Simulation summary

Compound & Space group & Case & Functional & Result & lab value \\
\hline
orthorhombic Al4 As3 N1 & Amm2 & +1% equibiaxial strain in (010) & r²SCAN & cell parameter a 3.821 Å; lattice parameter b 7.562 Å; c lattice constant 10.77 Å; density 3.700 g/cc; mean distance to the closest neighbouring atom 2.195 Å; shortest center-to-vertex distance in the As coordination polyhedron 2.356 Å & - \\
monoclinic Zn5 Zr1 & P2/m & - & r²SCAN & cell parameter a 4.034 Å; lattice parameter b 4.125 Å; c lattice constant 5.983 Å; density 7.402 g/cc; mean distance to the closest neighbouring atom 2.664 Å; mean nearest-neighbour (NN) distance of zirconium for a coordination number of 12 2.851 Å & - \\
La2Ru2GeSi & P4mm & at 6 GPa & r²SCAN & cell parameter a 4.232 Å; c lattice constant 6.833 Å; density 7.879 g/cc; mean distance to the closest neighbouring atom 2.635 Å; shortest center-to-vertex distance in the Ge coordination polyhedron 2.487 Å; maximum distance from Ge to its first-shell neighbors 2.487 Å & - \\
tetragonal Cd1 Hg2 Se5 Zn2 & I4̄m2 & - & r²SCAN & cell parameter a 4.194 Å; c lattice constant 30.15 Å; density 6.509 g/cc; mean distance to the closest neighbouring atom 2.563 Å; shortest center-to-vertex distance in the Hg coordination polyhedron 2.661 Å; maximum distance from Hg to its first-shell neighbors 2.663 Å & - \\
ferroelectric lithium tantalate & R3c & - & r²SCAN & cell parameter a 5.137 Å; c lattice constant 13.80 Å; density 7.452 g/cc; mean distance to the closest neighbouring atom 1.936 Å; mean nearest-neighbour (NN) distance of lithium for a coordination number of 6 2.156 Å & a = 5.153, c = 13.767 Å (powder XRD), density = 7.465 g/cm³ (congruent, 48.5% Li/(Li+Ta), bulk) \\
tetragonal Cd1 Se2 Zn1 & I4̄2d & - & PBEsol & cell parameter a 5.876 Å; c lattice constant 11.61 Å; density 5.566 g/cc; mean distance to the closest neighbouring atom 2.491 Å & - \\
orthorhombic La3 O2 Pb1 & Fmmm & - & r²SCAN & cell parameter a 6.844 Å; lattice parameter b 6.843 Å; c lattice constant 12.27 Å; density 7.582 g/cc; mean distance to the closest neighbouring atom 2.611 Å; mean nearest-neighbour (NN) distance of lead for a coordination number of 22 3.903 Å & - \\
L12 NbCo₃ & Pm3̄m & - & r²SCAN & cell parameter a 3.602 Å; density 9.584 g/cc; mean distance to the closest neighbouring atom 2.547 Å; mean nearest-neighbour (NN) distance of cobalt for a coordination number of 12 2.547 Å & - \\